Simulation summary

| formula | symmetry | system | method | remark | highest-frequency Γ mode without LO–TO splitting [cm^-1] | measured |
|---|---|---|---|---|---|---|
| MoIr5 | Cmmm | at a pressure of 12 GPa | PBEsol | without LO-TO splitting | 246 | - |
| CaWO4 | I41/a | uniaxial [001] strain of +3%, laterally clamped | HSE06 | without LO-TO splitting | 944 | unstrained CaWO4 (I41/a): highest zone-centre phonon = 911 cm⁻¹ (room-temperature Raman scattering) |
| MgSnN2 | I-42d | - | PET-OMAD-S (machine-learned potential) | without LO-TO splitting | 631 | - |
| In3Al2P3N2 | R3m | - | PET-OMat-S+D3(BJ) (machine-learned potential) | without LO-TO splitting | 678 | - |